{"formula": "CrMo₂C₂", "sg": "R3̄m, No. 166", "xc": "HISS", "magnetization M [μ_B/atom]": 0.39}
{"formula": "CuGa₄MnSe₈", "sg": "R3m, No. 160", "case": "+3% equibiaxial strain in (0001)", "xc": "r2SCAN", "magnetization M [μ_B/atom]": 0.28}
{"formula": "triiron tetrasulfide", "sg": "R3̄m, No. 166", "case": "with the lattice vectors of Bi₃S₄", "measured": "unstrained Fe3S4 (Fd-3m): saturation moment per atom 0.4843 μB (powder, 10 K, magnetometry)", "xc": "HSE06", "magnetization M [μ_B/atom]": 1.68}
{"formula": "GdCuSi", "sg": "P6₃/mmc, No. 194", "measured": "GdCuSi (AlB2 type, P6/mmm): saturation moment per atom 2.3 μB", "xc": "r2SCAN", "magnetization M [μ_B/atom]": 2.37}
{"formula": "CoPt3", "sg": "P4/nmm", "measured": "Co0.25Pt0.75 (Pm-3m): saturation moment per atom 0.7 μB", "xc": "HSE06", "remark": "doubtful: it relaxed to a cell whose proportions differ from the given one's by over 8%", "magnetization M [μ_B/atom]": 0.94}
{"formula": "Ca₂OsBiO₆", "sg": "R3̄, No. 148", "case": "-2% equibiaxial strain in (0001)", "xc": "PBEsol", "magnetization M [μ_B/atom]": 0.29}
{"formula": "Cs₂RbMnO₄", "sg": "Imm2, No. 44", "case": "parallel (FM) spin order", "xc": "HSE06", "magnetization M [μ_B/atom]": 0.25}
{"formula": "Fe₂CoPd", "sg": "P6̄m2, No. 187", "xc": "r2SCAN", "magnetization M [μ_B/atom]": 2.01}